Crystal & Symmetry & System & Theory & Remark & Result & measured \\
\hline
In$_{5}$Sn$_{2}$ & C2/m & under uniaxial strain of +1% in the [100] direction & DFT-LDA & - & theoretical band gap 0.0 eV & - \\
Fe$_{5}$SbAs$_{3}$ & Imm2 & [001], [100] shear strain component = +4.5% & r2SCAN meta-GGA & - & theoretical band gap 0.0 eV & - \\
CClN & Pmmn & - & DFT-LDA & - & theoretical band gap 5.5 eV & - \\
Y3Sc2SiTe5 & C2/m & -0.8% biaxial strain in the (010) plane & PET-OMat-S (machine-learned potential) & - & energy relative to the unstrained cell 1.544 meV/atom; mean in-plane stress, positive in tension -1.055 GPa & - \\
Zr$_{4}$PtCu & I422 & (100) in-plane biaxial strain of -1% & DFT (PBEsol) & - & volume 19 Å³/atom & - \\
LaMnAl6 & P4/mmm & spins alternating (100) planes & HSE06 hybrid DFT & - & net moment 0.0 μB/atom & - \\
KCrTeO$_{6}$ & P312 & P = 5 GPa & mTASK & - & hole mass (harmonic mean over directions) 2.471 m_e; largest spin moment on one atom 1.434 μB & - \\
Mn$_{5}$Si$_{2}$Al & I4/mmm & - & MACE-MPA-0 (machine-learned potential) & - & elastic constant C44 114.3 GPa; Poisson's ratio (Hill average) 0.278; longitudinal speed of sound in a polycrystal 6.064 km/s; transverse speed of sound in a polycrystal 3.365 km/s; elastic Debye temperature 497.1 K & - \\
LiZnSeH & R-3m & - & DFT (PBEsol) & - & theoretical smallest direct gap 2.142 eV & - \\
Ce$_{3}$Pt$_{4}$Ge$_{2}$Si$_{2}$ & Immm & - & DFT (PBEsol) & - & density of states within about 0.4 eV of the Fermi level 2.512 states/eV per atom; spin polarisation near the Fermi level 13.48 %; largest spin moment on one atom 0.364 μB & - \\
Lu$_{2}$SSe$_{2}$ & Immm & - & r2SCAN meta-GGA & - & density 6.893 g/cm³; mean distance to the nearest neighbour 2.736 Å; lattice constant a 3.889 Å; lattice constant b 5.567 Å; lattice constant c 12.02 Å; mean distance from the Lu site to its 6 nearest neighbours 2.761 Å & - \\
Mn$_{4}$FePtCo$_{4}$ & P4mm & - & DFT (PBEsol) & doubtful: a reported test of magnetic order or of stability may not show what is said of it & net moment 1.9 μB/atom & - \\
CuCo2Ni & I-4m2 & - & PET-OMat-S (machine-learned potential) & - & volume 11 Å³/atom & - \\
Fe$_{3}$In & P6$_{3}$/mmc & 120-degree spin ordering & DFT-LDA & - & net moment 0.0 μB/atom & - \\
La4Ni6Pt2SiGe7 & I-42m & - & AM05 & - & density of states within about 0.4 eV of the Fermi level 0.613 states/eV per atom & - \\
LuAgS2 & I41md & at 1.5 GPa & mBEEF & - & mean electron mass 0.30 m_e & - \\
PbMg$_{7}$S$_{6}$Se$_{2}$ & P3m1 & - & SevenNet-l3i5 (machine-learned potential) & - & lowest optical phonon at the zone centre (negative if imaginary) 12.86 cm⁻¹ & - \\
Zn4NiCuGa2 & P4/mmm & - & DFT (PBEsol) & - & lowest optical phonon at the zone centre (negative if imaginary) -74.84 cm⁻¹ & - \\
alpha-Al & - & - & HSE06 hybrid DFT & - & density of states within about 0.2 eV of the Fermi level 0.349 states/eV per atom; mean Fermi velocity 15.95 10⁵ m/s & - \\
FePtPd$_{3}$Ir$_{3}$ & Pmm2 & 120° spiral magnetic order & DFT-LDA & - & net moment 0.0 μB/atom & - \\
BaSrTe$_{2}$O$_{8}$ & P-3m1 & - & SevenNet-0 (machine-learned potential) & - & energy of formation -1.7 eV/atom & - \\
Al$_{3}$PAs$_{2}$ & I-4m2 & - & evGW0@r2SCAN & - & theoretical band gap 2.2 eV & - \\
Ru$_{2}$HfGe$_{2}$ & I4/mmm & - & SevenNet-l3i5 (machine-learned potential) & - & volume 17 Å³/atom & - \\
beta-Lu$_{2}$Si$_{2}$O$_{7}$ & - & - & r2SCAN+D3(BJ)-ATM & - & mean electron mass 0.48 m_e & - \\
Ag2HgSnS2Se2 & Fmm2 & - & r2SCAN meta-GGA & doubtful & extinction coefficient at 589 nm 0.760 & - \\
MgHg2ZnSe4 & R3m & on the lattice of MgHg2ZnS4 & HSE06 hybrid DFT & - & theoretical band gap 1.3 eV & - \\
SrCaNi2Al6 & Amm2 & - & HSE06 hybrid DFT & - & density of states within about 0.2 eV of the Fermi level 0.364 states/eV per atom & - \\
BaAg$_{2}$ZnSi & Imm2 & - & DFT (PBEsol) & - & lowest optical phonon at the zone centre (negative if imaginary) 33.54 cm⁻¹ & - \\
RbNa5As2 & Immm & +0.5% biaxial strain in the (010) plane & DFT (PBEsol) & - & volume 32 Å³/atom & - \\
FePt6In & P4/mmm & - & DFT-LDA & - & density of states within about 0.2 eV of the Fermi level 0.847 states/eV per atom; spin polarisation near the Fermi level 0.39 %; largest spin moment on one atom 3.079 μB & - \\
Pb$_{2}$Ti$_{4}$O$_{9}$F$_{2}$ & C2/m & (010) in-plane biaxial strain of +2% & r2SCAN meta-GGA & - & lattice constant a 15.07 Å; lattice constant b 3.771 Å; lattice constant c 10.47 Å; density 6.013 g/cm³; mean distance to the nearest neighbour 2.000 Å; shortest distance from O to its first shell of neighbours 1.779 Å & Pb2Ti4O9F2 (C2/m): a = 14.63, b = 3.83 Å (powder, synchrotron X-ray Rietveld refinement, on the paper's own axes) \\
HgPbZn$_{8}$Se$_{6}$Te$_{4}$ & C2 & - & HSE06 hybrid DFT & - & theoretical smallest direct gap 1.677 eV & - \\